According to PBEsol, a neutral P vacancy in YbNi4P2 [P42/mnm] (28-atom cell, from the pure elements) has an energy of formation of 3.53 eV. At the HISS level, Ba2Cu2HfS5 [C2/m] shows a calculated band gap of 1.40 eV. According to MACE-MPA-0 (machine-learned potential), NiCu2Al2 (010) [Cm] (5.3 Å thick) has a surface energy γ of 1.61 J/m2. At the r²SCAN level, YAgAl4Ge2 (11-20) [R-3m] (8.4 Å thick) shows a surface energy γ of 1.09 J/m2. At the HSE03 level, the (010) surface of InAl2As3 [Cc] (12.3 Å film) shows a calculated direct gap E_g,dir of 2.006 eV. At the HSE06 level, Sc5Zn4Al (101) [P4/mmm] (13.0 Å thick) shows a workfunction of 3.62 eV. According to LDA, a Re atom occupying a Sn lattice site in fluorite-type PtSn₂ (1/16 substitution) has an average DOS within approximately ±0.4 eV of the Fermi level of 0.470 states/eV per atom, a total spin magnetic moment of the cell of 0.002 Bohr magnetons and a maximum atom-resolved spin moment of 0.000 Bohr magnetons. According to r²SCAN, TiWCoRu5Al4 [Pmm2] has an enthalpy of formation of -0.65 eV per atom. According to r2SCAN+rVV10, YCoSi (100) [P4/nmm] (3.9 Å thick) has a workfunction of 3.36 eV. According to r²SCAN, RbK2MoSe4 [I-42m] has a maximum atom-resolved spin moment of 0.851 Bohr magnetons. At the PBEsol level, Nb2Ru (10-10) [P-3m1] (7.8 Å thick) shows a workfunction of 4.07 eV. According to PBEsol, Mn3Cu3Se8 [R-3m] has a cell length a of 7.062 Å and a lattice parameter c of 18.00 Å. At the PBEsol level, Ti2WCu (110) [P4/mmm] (8.9 Å thick) shows a workfunction of 4.56 eV. According to HISS+SOC, the (110) surface of Sc2AsSb [P4/mmm] (8.4 Å film) (remark: doubtful) has an electron affinity χ of 4.06 eV. At the vdW-DF-cx level, BaAlSnH (11-20) [P3m1] (9.1 Å thick) shows an E_vac − E_VBM of 3.91 eV. According to PBEsol, YCuP (11-20) [P-6m2] (11.7 Å thick) has a calculated band gap of 0.00 eV. At the HSE06 level, Sn_Ag^0 in MgAg2Sn [P4/mmm] (periodic cell with 32 atoms) shows an average DOS within approximately ±0.4 eV of the Fermi level of 0.278 states/eV per atom. At the MACE-MPA-0 (machine-learned potential) level, La2PtPdAsP [Cm] shows a volume per atom of 22.1 Å^3/atom. At the r2SCAN+D3(BJ) level, Te_Pt^0 (site 4 of 4) in Pt2Se3Te [P3m1] (periodic cell with 36 atoms) shows an average displacement of first-nearest-neighbor atoms away from the defect site of 0.237 Å and a largest displacement magnitude among host-lattice atoms of 0.260 Å. According to r²SCAN, Te_Sn^0 in MgCu2SnTe4 [P-42m] (32-site supercell, all Δμ = 0 relative to the elemental phases) has an energy of formation of 1.54 eV. At the PET-OMAD-S (machine-learned potential) level, Sr4Al5Ga [Amm2] shows an incompressibility of 32 GPa. According to PET-OMat-S (machine-learned potential), CdHgZnSe3 (010) [Cm] (6.3 Å thick) has a surface energy γ of 0.24 J/m2. At the PBEsol level, BeZnTe2 [P3m1] shows an elastic-constant Debye temperature T_D of 265.6 K. According to PET-OMat-S (machine-learned potential), the (11-20) surface of LaPtPdIn [R3m] (4.6 Å film) has a surface energy γ of 0.89 J/m2. At the PBEsol level, N substituting for O (next to 1 Ir and 1 W) in NbWIrO9 [P3] (1 in 27) (remark: doubtful: the cell isn't fully relaxed) shows an average DOS within approximately ±0.4 eV of the Fermi level of 0.338 states/eV per atom. According to r²SCAN, the (11-20) surface of WTi2SiC4 [P3m1] (8.1 Å film) has a mean nearest-neighbor separation of 1.927 Å, a slab thickness d between the centres of the outermost atoms of 6.731 Å and a shortest interatomic distance d_min of 1.774 Å. At the r2SCAN+rVV10 level, Ni5ZnAl2 [Cmmm] shows an average DOS within approximately ±0.4 eV of the Fermi level of 0.422 states/eV per atom. At the AM05 level, V_P^0 in InGaAl2P4 [I-42m] (periodic cell with 40 atoms) shows a calculated largest spacing between adjacent energy levels near the Fermi level of 1.125 eV and a calculated HOMO-LUMO gap of 0.000 eV. At the PBEsol level, the (100) surface of BaGa3Al [I4mm] (6.8 Å film) shows a calculated band gap of 0.00 eV. At the r²SCAN level, Zr3AlN [Cmcm] shows a cell length a of 3.372 Å, a length of lattice vector b of 11.55 Å, a lattice parameter c of 8.987 Å, a D_calc of 5.973 g/cm3, a mean nearest-neighbor separation of 2.395 Å and a shortest interatomic distance d_min of 2.264 Å. In experiments on it, a = 3.369, b = 11.498, c = 8.982 Å (single crystal, single-crystal X-ray diffraction, on the paper's own axes). At the revPBE0 level, S_O (site 1 of 3) in CaSeO4 [Cmce] (1-in-16 replacement) shows a calculated largest spacing between adjacent energy levels near the Fermi level of 5.285 eV and a calculated HOMO-LUMO gap of 5.285 eV. According to HSE06, MoNi3 (001) [Pmmn] (13.2 Å thick) (remark: doubtful: it includes the strain energy of another functional's geometry) has a surface energy γ of 2.88 J/m2.